With GW (G0W0 from PBEsol), we obtain for quartz (SiO₂) (space group P3₁21, no. 152) a theoretical smallest valence-to-conduction band gap at the same k-point of 9.181 eV. As measured, SiO2 (P42/mnm) has an optical gap of 8.75 eV (single crystal, 290 K, optical absorption threshold).